{"formula": "Li3CuI4", "sg": "Amm2", "xc": "PET-OMat-S (machine-learned potential)", "average volume per atom [Å³ per atom]": 31.6}
{"formula": "CrFeIr2", "sg": "Pmmm", "case": "+3% biaxial strain in the (001) plane, other dimensions held", "xc": "HISS", "calculated band gap E_g [eV]": 0.00}
{"formula": "SnSiSSe3", "sg": "P21/m", "xc": "HSE06+D3", "average volume per atom [Å³ per atom]": 23.5}
{"formula": "hexagonal MgSc₂GeO₆", "sg": "P6̄m2", "xc": "SevenNet-0 (machine-learned potential)", "average volume per atom [Å³ per atom]": 11.6}
{"formula": "Mg2Ge2Se3Te3", "sg": "Cm", "xc": "r²SCAN+rVV10", "enthalpy of formation [eV per atom]": -0.43}
{"formula": "orthorhombic barium manganese copper silicide Ba₄MnCuSi₆", "sg": "Fmm2", "xc": "r²SCAN", "remark": "not the ground state", "net magnetization [μB per atom]": 0.35}
{"formula": "NaHSe", "sg": "P21/m", "xc": "PET-MAD-S 1.6 (machine-learned potential)", "lowest ω_opt(Γ) (< 0 if imaginary) [cm^-1]": 53.10}
{"formula": "monoclinic Co₈Pt₃ intermetallic", "sg": "C2/m", "xc": "r²SCAN", "net magnetization [μB per atom]": 1.47}
{"formula": "ThSi2-type YSi₂", "case": "under biaxial strain of -0.5% in the (110) plane", "xc": "vdW-DF3-opt2", "average volume per atom [Å³ per atom]": 18.9, "lab value": "unstrained YSi2 (P6/mmm): volume 17.71 Å³/atom (diffraction)"}
{"formula": "MnFe2Co4Pt2", "sg": "P3m1", "case": "-1% biaxial strain in the (0001) plane", "xc": "PBEsol+DMFT", "maximum long-time d-shell magnetic moment in the paramagnetic phase [Bohr magnetons]": 2.346, "maximum equal-time d-shell moment [Bohr magnetons]": 2.924}
{"formula": "triclinic zirconium platinum sulfide ZrPtS₄", "sg": "P1̄", "xc": "HSE06+D3", "average volume per atom [Å³ per atom]": 21.5}
{"formula": "tetragonal SrSnO₃", "case": "under biaxial strain of +1.5% in the (001) plane", "xc": "SevenNet-0 (machine-learned potential)", "strain energy [meV/atom]": 4.578, "average of the two in-plane principal stresses (tension taken as positive) [GPa]": 3.482}